When RaSrBr4 in R-3m is calculated with r2SCAN, the cell volume per atom is 37.5 A^3/atom.
When MgCdZnS3 in Cm, no. 8 is calculated with LDA, the conduction-band effective mass is 0.17 m_e.
We ran r2SCAN on RbLaTl2Br6 in R3, no. 146 and found that its lowest q = 0 optical phonon frequency ν_opt (minus sign if imaginary) is 28.32 cm^-1, its ⟨ε∞⟩ is 3.152, its long-wavelength refractive index n∞ averaged over polarisation directions is 1.776 and its ne − no is -0.030.
When IrB in Pnma is calculated with TM, the cell volume per atom is 10.8 A^3/atom.
When MgY2HfO6 in R3, no. 146 is calculated with HSE06, the theoretical band-gap energy is 6.44 eV.
When iron monoboride in Cmcm, no. 63 is calculated with BEEF-vdW, the lowest q = 0 optical phonon frequency ν_opt (minus sign if imaginary) is 242.1 cm^-1.
We ran PET-OMAD-S (machine-learned potential) on calcium metatantalate in C2/m, no. 12 (remark: without LO-TO splitting) and found that its highest-frequency Γ mode without LO–TO splitting is 844 cm^-1.
We ran PBEsol on Na2ZnSnSTe3 in Cm, no. 8 and found that its cell volume per atom is 32.2 A^3/atom.
When RbBrF2 in R-3m is calculated with r2SCAN+D3(BJ) (remark: without LO-TO splitting), the highest-frequency Γ mode without LO–TO splitting is 460 cm^-1.
When SnHfSi2O8 in P2/m (on the lattice of SnGeSi2O8) is calculated with N12, the theoretical direct band gap is 2.425 eV.
In experiments on SiO2 (amorphous, fused silica (transparent)), the thermal conductivity is 1.38 W/(m K). We ran PET-OMat-S (machine-learned potential) on silicon(IV) oxide in Pnma, no. 62 and found that its directionally averaged lattice thermal conductivity κL at room temperature is 19.00 W/m·K and its average lattice thermal conductivity of the isotopically pure crystal at room temperature is 19.07 W/m·K.
When Co2AlSi2 in P-3m1 (+1.5% biaxial strain in the (10-10) plane, other dimensions held) is calculated with PBEsol (remark: without LO-TO splitting), the highest-frequency Γ mode without LO–TO splitting is 405 cm^-1.
Experiment gives unstrained GeBi4Te7 (P-3m1) a band gap of 0.22 eV (0 K, intrinsic conductivity against temperature). We ran HSE06 on GeBi4Te7 in P-3m1 (-1.6% uniaxial strain along [11-20]) and found that its theoretical direct band gap is 0.958 eV.
We ran vdW-DF-cx on In7Sb2 in P-31m, no. 162 and found that its cell volume per atom is 26.4 A^3/atom.
We ran PBEsol on BaAgSi2P3 in P2_1/m, no. 11 and found that its hole eff. mass (directional harmonic avg.) is 0.497 m_e, its arithmetic mean of the Voigt and Reuss shear moduli is 23.46 GPa, its polycrystalline Young's modulus (Hill) is 59.11 GPa, its Poisson's ratio (Voigt–Reuss–Hill average) is 0.260 and its polycrystalline longitudinal sound velocity is 4.125 km s⁻¹.
When V4Rh in I4/m, no. 87 is calculated with r2SCAN, the theoretical band-gap energy is 0.00 eV.